Computed values

1. orthorhombic FHHfTe (Pmmm): GGA-PBEsol volume 21.8 Å³ per atom
2. In2Al5Ga3Sb10 (Pm): PET-OMat-S (machine-learned potential) longitudinal speed of sound in a polycrystal 4.015 km/s, transverse speed of sound in a polycrystal 2.292 km/s, elastic Debye temperature 240.4 K
3. orthorhombic NbO10Ta2V (Amm2): GGA-PBE energy of formation -2.57 eV per atom
4. trigonal CGe2Si2Sn (P3m1), (11-20) surface plane, thickness t = 5.7 Å: GGA-PBEsol surface energy 1.12 J/m²
5. hcp Ni (P63/mmc), (10-10) surface plane, thickness t = 8.5 Å: GGA-PBEsol net moment 0.67 μB per atom
6. tetragonal O3W (P4/nmm), niobium replacing tungsten (Nb_W), with 25% niobium: TPSS (remark: doubtful) net spin moment of the cell 0.138 μB, largest spin moment on one atom 0.018 μB
7. rhombohedral ClHK2 (R-3m), (11-20) surface plane, thickness t = 8.6 Å: r²SCAN electron affinity 0.59 eV
8. lonsdaleite (C) (P63/mmc), neutral F interstitial, 72-atom cell, from the pure elements: SevenNet-l3i5 (machine-learned potential) defect formation energy 9.11 eV
9. hexagonal Ag2Au3Eu (P6/mmm): GGA-PBE (remark: doubtful) density of states within about 0.4 eV of the Fermi level 0.897 states/eV per atom, spin polarisation near the Fermi level 56.66 %
10. Cu2Ga2SeS3 (I4/mmm): SevenNet-0 (machine-learned potential) highest zone-centre vibration of the computed cell 198.1 cm⁻¹
11. orthorhombic B4NbY (Pmmm), tantalum replacing niobium (Ta_Nb), site fraction 1/4: MACE-MPA-0 (machine-learned potential) substitution energy -0.08 eV
12. monoclinic ordered ZnSn0.5Si0.5N2 (Pc): GGA-PBEsol volume 11.7 Å³ per atom
13. monoclinic ordered MoS1.5Se0.5 (Pm), 2D form, number of layers: 2: rVV10 (remark: doubtful) ionization potential 5.88 eV
14. HfSnSe2Te2 (P2/m), sheet, 1 layer: RPBE (remark: doubtful: the k-mesh, or the interpolation on it, may be too coarse) density of states within about 0.2 eV of the Fermi level 0.285 states/eV per atom
15. tetragonal PtRh (P4/mmm), (110) surface plane, thickness t = 9.6 Å: GGA-PBE work function 5.45 eV
16. rock-salt ZrC (Fm-3m), (001) surface, 11.8 Å film: PET-MAD-S 1.6 (machine-learned potential) surface energy 1.82 J/m² [experiment: ZrC (Fm-3m): mean surface energy 0.9 J/m²]
17. Mg3Ag13 (P4mm): GGA-PBE (remark: doubtful) density of states within about 0.4 eV of the Fermi level 0.232 states/eV per atom
18. rhombohedral AsBiGaIn (R3m), (11-20) surface plane, thickness t = 13.2 Å: r2SCAN+D4 (remark: doubtful: it includes the strain energy of another functional's geometry) surface energy 0.55 J/m²
19. monoclinic MoS6VW (Cm), 2D form, number of layers: 2: r2SCAN+D3(BJ) cleavage energy 0.52 J/m²
20. orthorhombic AlNbO4 (Pbcn): r2SCAN+D3(BJ) energy of formation -3.10 eV per atom
21. monoclinic ordered Mg0.2Cd0.8S0.2Te0.8 (Cm), (010) surface plane, thickness t = 6.9 Å: DFT-LDA electron affinity 3.91 eV
22. monoclinic I8MgPb3 (P2/m): PBE+D3(BJ) lattice constant a 6.931 Å, lattice constant b 4.405 Å, lattice constant c 15.64 Å
23. monoclinic ordered BeSiAs1.5P0.5 (Pm): rSCAN density of states within about 0.4 eV of the Fermi level 0.049 states/eV per atom
24. cubic ordered Si0.875Ge0.125 (P-43m): PET-OMat-S (machine-learned potential) highest zone-centre vibration of the computed cell 493.9 cm⁻¹, energy of mixing from Si and Ge in the Fd-3m structure 7.962 meV/atom
25. CoRuSi2, (100)-oriented film, around 9 angstroms thick, outermost ruthenium swapped out for palladium: GGA-PBE density of states within about 0.2 eV of the Fermi level 0.627 states/eV per atom, spin polarisation near the Fermi level 2.93 %, largest spin moment on one atom 0.487 μB
26. orthorhombic ordered Ge0.75Si0.25O2 (Immm), neutral germanium vacancy defect (Vac_Ge) (site 2 of 2), supercell size: 36 atoms: WC (remark: doubtful: the moment doesn't fit the electron count, so bands are partly filled on this k-mesh) net spin moment of the cell 3.793 μB, largest spin moment on one atom 0.523 μB
27. wurtzite SZn (P63mc): Stillinger-Weber (force field) volume 19.7 Å³ per atom [experiment: volume 19.81 Å³/atom (diffraction)]
28. monoclinic CrO4Pb, (001) surface plane, thickness t = 10.4 Å: PET-MAD-S 1.6 (machine-learned potential) surface energy 0.27 J/m²
29. wulfenite (MoO4Pb) (I41/a): HSE06@PBE theoretical smallest direct gap 3.971 eV
30. rhombohedral ordered InP0.5Sb0.5 (R3m), (11-20) surface plane, thickness t = 4.4 Å: GGA-PBEsol ionization potential 5.09 eV
31. trigonal CN2Ta6 (P-31m): PET-OMat-S (machine-learned potential) volume 13.6 Å³ per atom
32. Li4SSe (R-3m), N substituting for S, 1 in 4: PBEsol0 theoretical widest gap near the Fermi level 1.979 eV, theoretical gap between filled and empty levels 1.587 eV, net spin moment of the cell 1 μB, largest spin moment on one atom 0.552 μB